Simulation summary

Crystal; Symmetry; System; Theory; Remark; Result; expt.
AuSn5Sb4; I4/mmm; -; GGA-PBEsol; -; density of states within about 0.2 eV of the Fermi energy 0.540 states/eV per atom; -
Ru2NiAl3; P4/mmm; uniaxial strain ε = -1.6% along [001]; MS-B86bl; -; volume 12.8 A^3/atom; -
ScPt7; Fm-3m; -; HSE; doubtful: it includes the strain energy of another functional's geometry; E_form -0.60 eV per atom; -
ordered CaS0.8Se0.2; C2/m; under +0.75% shear between [001] and [010]; LDA; -; theoretical Eg 2.11 eV; -
YCrO3; Pnma; -; PET-OMat-S (machine-learned potential); not the ground state; volume 11.4 A^3/atom; -
RuInO4; P21/c; -; MACE-MPA-0 (machine-learned potential); -; K0 172 GPa; -
CuInSe2; R-3m; +1.5% biaxial strain in the (0001) plane; HSE; -; theoretical Eg 0.00 eV; unstrained CuInSe2 (I-42d): band gap 1.05 eV (optical absorption)
V2MoTe6; C2/m; uniaxial strain ∥ [100]: +1.5%, transverse dimensions constant; r2SCAN+D3(BJ); doubtful; density of states within about 0.2 eV of the Fermi energy 0.353 states/eV per atom; -
β-MoSi2; P6422; -; GGA-PBEsol; -; "density 6.345 g/cm3; mean nearest-neighbour distance 2.554 angstrom; lattice parameter a 4.580 angstrom; lattice parameter c 6.573 angstrom; average distance from the Mo site to its 10 nearest neighbors 2.612 angstrom"; density 6.32 g/cm³ (β, CrSi2 type), a = 4.596, c = 6.55 Å (β, CrSi2 type)
CdTe; R-3m; -; mTASK; -; hole effective mass (harmonic mean over directions) 0.494 m₀; CdTe (zincblende, F-43m): hole mass 0.66 m_e (77 K)
cubic CdS; F-43m; uniaxial strain ε = +3% along [110]; LDA; -; volume 24.3 A^3/atom; unstrained CdS (F-43m): volume 24.81 Å³/atom (diffraction)
Y2CoCu; P4/mmm; -; rSCAN; not the ground state; total magnetic moment per atom 0.18 Bohr magnetons per atom; -
HfPt2P2; P-3m1; -; r²SCAN; -; density of states within about 0.2 eV of the Fermi energy 0.442 states/eV per atom; -
IrPt; I41/amd; -; LDA; -; "density of states within about 0.2 eV of the Fermi energy 1.142 states/eV per atom; average Fermi velocity 4.531 10⁵ m/s"; -
Na3PuO4; Fmmm; (001) plane strained biaxially by +3.6%, remaining dimensions unchanged; GGA-PBEsol; -; lowest zone-centre optic mode frequency (negative when imaginary) 39.16 cm-1; -
ZrTaNbSb; I4/mmm; -; SevenNet-l3i5 (machine-learned potential); -; E_form -0.09 eV per atom; -
Ni8B3C; P422; +2.4% biaxial strain in the (110) plane; HISS; -; theoretical Eg 0.00 eV; -
Sn2SeTe; Cm; +1% uniaxial strain along [100]; rev-vdW-DF2; -; "E_strain 0.447 meV/atom; uniaxial tensile stress (negative in compression) 0.499 GPa"; -
LaAsO3; R3m; -; GGA-PBEsol; -; volume 19.9 A^3/atom; -
La2Cr2C3; C2/m; -; WC; -; volume 14.9 A^3/atom; -
PbAs2S4; R-3m; -; r²SCAN; -; hole effective mass (harmonic mean over directions) 0.508 m₀; -
ordered Si0.75Sn0.25; Fm-3m; -; r²SCAN; -; "density 4.702 g/cm3; mean nearest-neighbour distance 2.855 angstrom; lattice parameter a 6.594 angstrom; average distance from the Si site to its 8 nearest neighbors 2.855 angstrom"; -
Gd2Li2In; P4/mbm; -; r²SCAN; -; volume 24.2 A^3/atom; -
Sc2GeO5; C2/c; -1% uniaxial strain along [010]; WC; -; hole effective mass (harmonic mean over directions) 2.829 m₀; -